{"formula": "tetragonal TaPt4 intermetallic", "sg": "I4/m, no. 87", "xc": "r2SCAN", "remark": "without LO-TO splitting", "highest zone-center phonon [cm-1]": 152}
{"formula": "monoclinic AgAlSeS", "sg": "Cc, no. 9", "xc": "LAK", "formation energy [eV/atom]": -0.87}
{"formula": "tetragonal hafnium germanide Hf2Ge", "sg": "I4/mcm, no. 140", "case": "(001) plane strained biaxially by -2%", "xc": "r2SCAN", "lattice constant a [Å]": 6.475, "lattice constant c [Å]": 5.334, "density [g/cm³]": 12.76, "mean distance to the nearest neighbour [Å]": 2.747, "shortest distance from Hf to its first shell of neighbours [Å]": 2.787, "longest distance from Hf to its first shell of neighbours [Å]": 3.462, "expt.": "unstrained Hf2Ge (I4/mcm): a = 6.596, c = 5.291 Å (polycrystal, X-ray powder diffraction)"}
{"formula": "Tl3VSe3S", "sg": "R3m", "xc": "r2SCAN", "highest zone-centre vibration of the computed cell [cm⁻¹]": 466.4, "energy of mixing from Tl3VS4 and Tl3VSe4 in the I-43m structure [meV/atom]": -1.297}
{"formula": "cubic antiperovskite Ba3SnO", "xc": "HSE06", "lowest optical phonon at the zone centre (negative if imaginary) [cm⁻¹]": 47.47}
{"formula": "Na3HCl2", "sg": "P-3m1", "xc": "r2SCAN+rVV10", "remark": "doubtful", "hole mass (harmonic mean over directions) [m_e]": 2.269}
{"formula": "Mg2SSe", "sg": "R-3m", "xc": "DD-RSH-CAM", "calculated smallest direct gap [eV]": 4.016}
{"formula": "orthorhombic Cu2ZnSiS4", "case": "(001) plane strained biaxially by +1.5%", "xc": "r2SCAN", "energy relative to the unstrained cell [meV/atom]": 4.237, "mean in-plane stress, positive in tension [GPa]": 2.475}
{"formula": "L12 NbIr3", "case": "under uniaxial strain of +1% in the [111] direction", "xc": "SCAN", "density of states within about 0.2 eV of the Fermi level [states/eV per atom]": 0.335, "mean Fermi velocity [10⁵ m/s]": 6.542, "energy relative to the unstrained cell [meV/atom]": 2.961, "uniaxial stress, positive in tension [GPa]": 6.679}
{"formula": "monoclinic Ag2HfBr2Cl4", "sg": "C2/m, no. 12", "xc": "HSE06+D3", "mean distance from Cl to its 3 nearest neighbours [Å]": 2.700, "mean distance from Br to its 3 nearest neighbours [Å]": 2.759}
{"formula": "tetragonal ruthenium boride RuB", "sg": "I41md, no. 109", "xc": "r2SCAN", "density of states within about 0.2 eV of the Fermi level [states/eV per atom]": 0.605, "mean Fermi velocity [10⁵ m/s]": 3.268, "Drude plasma energy (mean over directions) [eV]": 4.698, "Drude plasma energy (in the basal plane) [eV]": 5.122, "Drude plasma energy (along c) [eV]": 3.705, "resistivity times mean free path, ρλ (mean over directions) [10⁻¹⁶ Ω m²]": 9.880}
{"formula": "tetragonal Cu2GaBSe4", "sg": "I-4, no. 82", "xc": "HSE06", "lattice constant a [Å]": 5.475, "lattice constant c [Å]": 10.41, "density [g/cm³]": 5.569, "mean distance to the nearest neighbour [Å]": 2.210, "mean distance from Se to its nearest neighbour [Å]": 2.078}
{"formula": "orthorhombic beryllium manganese oxide BeMn2O3", "sg": "Imm2, no. 44", "xc": "r2SCAN+rVV10", "remark": "not the ground state", "hole mass (harmonic mean over directions) [m_e]": 0.703, "largest spin moment on one atom [μB]": 4.182}
{"formula": "tetragonal strontium zinc oxide Sr3ZnO4", "sg": "I-42m, no. 121", "xc": "PET-MAD-S 1.6 (machine-learned potential)", "volume [Å³/atom]": 16.5}
{"formula": "rhombohedral CdGa4P4S", "sg": "R3m, no. 160", "xc": "PET-MAD-S 1.6 (machine-learned potential)", "shear modulus (Hill average) [GPa]": 42.06, "Young's modulus (Hill average) [GPa]": 106.0, "elastic constant C11 [GPa]": 136.2, "elastic constant C12 [GPa]": 43.11, "elastic constant C13 [GPa]": 36.62, "elastic constant C33 [GPa]": 159.4}
{"formula": "Rh2ZnAl", "sg": "Fm-3m", "xc": "PBEsol", "volume [Å³/atom]": 13.1}
{"formula": "orthorhombic lithium oxide LiO8", "sg": "F222, no. 22", "xc": "PBEsol", "density of states within about 0.2 eV of the Fermi level [states/eV per atom]": 0.285}
{"formula": "Fr2SnCl4", "sg": "I4/mmm", "xc": "PET-MAD-S 1.6 (machine-learned potential)", "volume [Å³/atom]": 38.4}
{"formula": "tetragonal CoSc2 intermetallic", "sg": "I4/mcm, no. 140", "xc": "PBEsol", "volume [Å³/atom]": 17.8, "expt.": "volume 19.04 Å³/atom (diffraction)"}
{"formula": "Ti2PdAg", "sg": "Fm-3m", "case": "on the lattice of Sc2PdAg", "xc": "optB86b-vdW", "density of states within about 0.2 eV of the Fermi level [states/eV per atom]": 1.525, "mean Fermi velocity [10⁵ m/s]": 2.129, "spin polarisation near the Fermi level [%]": 34.36, "largest spin moment on one atom [μB]": 0.749}
{"formula": "rock salt InP", "case": "(110) plane strained biaxially by +0.5%", "xc": "LDA", "density of states within about 0.2 eV of the Fermi level [states/eV per atom]": 0.519, "mean Fermi velocity [10⁵ m/s]": 7.816, "energy relative to the unstrained cell [meV/atom]": 0.452, "mean in-plane stress, positive in tension [GPa]": 0.815}
{"formula": "orthorhombic ScTiNO2", "sg": "I212121, no. 24", "xc": "PBEsol", "formation energy [eV/atom]": -2.70}
{"formula": "Ti3TaIn2", "sg": "P4/mmm", "case": "at 5 GPa", "xc": "SCAN+rVV10", "volume [Å³/atom]": 17.5}
{"formula": "hexagonal molybdenum selenide MoSe2", "sg": "P-6m2, no. 187", "xc": "r2SCAN+rVV10", "remark": "without LO-TO splitting", "highest zone-center phonon [cm-1]": 354, "expt.": "MoSe2 (bilayer, P63/mmc): highest zone-centre phonon 354 cm⁻¹ (few layers, 2 layers, 4 K, near-resonant Raman)"}
{"formula": "LaRh2Si2N", "sg": "I4/mmm", "xc": "PBEsol", "calculated band gap [eV]": 0.00}
{"formula": "Li3SbS4", "sg": "P-43m", "xc": "PBEsol", "calculated band gap [eV]": 1.11}
{"formula": "rhombohedral barium rhenium fluoride BaReF6", "sg": "R-3, no. 148", "xc": "r2SCAN", "magnetic moment [μB/atom]": 0.38}
{"formula": "ScAlN2", "sg": "R3m", "case": "+3% uniaxial strain along [0001]", "xc": "PBEsol", "volume [Å³/atom]": 12.5}
{"formula": "orthorhombic CsH2I", "sg": "Pmmn, no. 59", "xc": "HSE06+D3", "calculated smallest direct gap [eV]": 5.527}
{"formula": "Co2AuSn2", "sg": "P3m1", "case": "at 3 GPa", "xc": "r2SCAN+SOC", "calculated band gap [eV]": 0.00}
{"formula": "cubic FeNi7 intermetallic", "sg": "Fm-3m, no. 225", "xc": "r2SCAN", "calculated band gap [eV]": 0.00}
{"formula": "half-Heusler ZrIrAs", "sg": "F-43m, no. 216", "xc": "r2SCAN", "formation energy [eV/atom]": -1.09}